Calculated properties

compound & symmetry & case & theory & V/N [A^3/atom] & measured \\
\hline
GeN4Si2 & No. 160 & at p = 2.5 GPa & GFN1-xTB (tight binding) & 9.3 & - \\
δ-TiCu & P4/mmm & +2.4% uniaxial strain along [100] & r²SCAN & 14.0 & unstrained TiCu (P4/mmm): volume 14.08 Å³/atom (diffraction) \\
AlIrRuTi & No. 99 & ε_[001] = +1.5%, uniaxial & GGA-PBE & 14.3 & - \\
Ge5SiSn2 & No. 160 & - & SCAN & 25.4 & - \\
AlSbV6 & No. 200 & biaxial ε_∥ = +3%, (111) plane & PET-OMat-S (machine-learned potential) & 14.9 & - \\
hexagonal zinc(II) selenide & - & biaxial ε_∥ = +1%, (0001) plane & optB88-vdW & 24.5 & unstrained ZnSe (P63mc): volume 22.39 Å³/atom (diffraction) \\
Sc2Cd3SnO8 & Cm & +3% uniaxial strain along [001] & GGA-PBEsol & 14.0 & - \\
yttrium orthotantalate (YTaO4) & No. 119 & - & r²SCAN & 14.7 & YTaO4 (P2/c): volume 12.21 Å³/atom (diffraction) \\
CGe2SnV2 & No. 156 & - & DFT-LDA & 16.2 & - \\
Ge3CO8 & C2 & - & GGA-PBEsol & 12.3 & - \\
PdSi3Ti2V2 & No. 6 & - & MACE-MPA-0 (machine-learned potential) & 14.6 & - \\
ruthenium oxide (RuO2) & No. 136 & at p = 6 GPa & GFN1-xTB (tight binding) & 10.2 & RuO2 (P42/mnm) at ambient pressure: volume 10.45 Å³/atom (diffraction) \\